First-principles data

tetragonal Nb1 O6 Sr2 Ti1 (space group No. 123), ε_[001] = -0.8%, uniaxial; GGA-PBEsol; average transverse strain: 0.167 %
Tc2Al (space group I4/mmm), -2.25% uniaxial strain along [001]; PET-OMAD-S (machine-learned potential); lowest optical-branch frequency at the BZ center (negative for an imaginary mode): 268.0 cm⁻¹
cubic SrTiO3 (space group Pm-3m); DFT-LDA (remark: doubtful); lowest optical-branch frequency at the BZ center (negative for an imaginary mode): 52.01 cm⁻¹
rhombohedral perovskite lanthanum gallate, biaxial ε_∥ = +0.75%, (0001) plane; GGA-PBEsol (remark: doubtful); harmonic average of the effective mass of holes over crystal directions: 1.284 m_0
WZr4C5 (space group R-3m); SevenNet-0 (machine-learned potential); ΔH_f: -0.70 eV per atom
YNiPdAl3 (space group P63/mmc); PET-OMat-S (machine-learned potential); elastic stiffness c44: 70.02 GPa; Hill-averaged Poisson ratio: 0.260; longitudinal sound speed in the polycrystalline material: 5.955 km s⁻¹; shear sound speed (polycrystalline): 3.390 km s⁻¹; elastic Debye temperature θ_D: 437.4 K
cubic Gd1 La1 Pd4 (space group No. 216), biaxial ε_∥ = -1%, (001) plane; GGA-PBEsol; maximum atom-resolved spin moment: 6.766 μ_B; E_strain: 1.707 meV/atom; ⟨σ_∥⟩ (tension positive): -1.453 GPa
wurtzite GaP (space group P63mc); PET-MAD-S 1.6+D3(BJ) (machine-learned potential); bulk modulus: 83 GPa [expt.: GaP (F-43m): bulk modulus 88.7 GPa]
hcp cobalt (space group No. 194); r2SCAN meta-GGA; D(E) averaged from about 0.2 eV below to about 0.2 eV above E_F: 0.745 states/eV per atom; mean Fermi speed: 4.122 10⁵ m/s; spin polarisation in the vicinity of the Fermi level: -68.85 %; maximum atom-resolved spin moment: 1.909 μ_B [expt.: ordered moment 1.71 μB (powder, for Co)]
InAuS3 (space group C2/c), -2.4% biaxial strain in the (100) plane; GGA-PBE; calculated E_gap: 0.54 eV
cubic Cu3TaTe4 (copper tantalum telluride) (space group No. 215); PET-OMAD-S (machine-learned potential); bulk modulus: 32 GPa
rhombohedral Al1 Au1 Cd1 S4 (space group No. 160); GGA-PBEsol; mean atomic volume: 20.8 Å^3/atom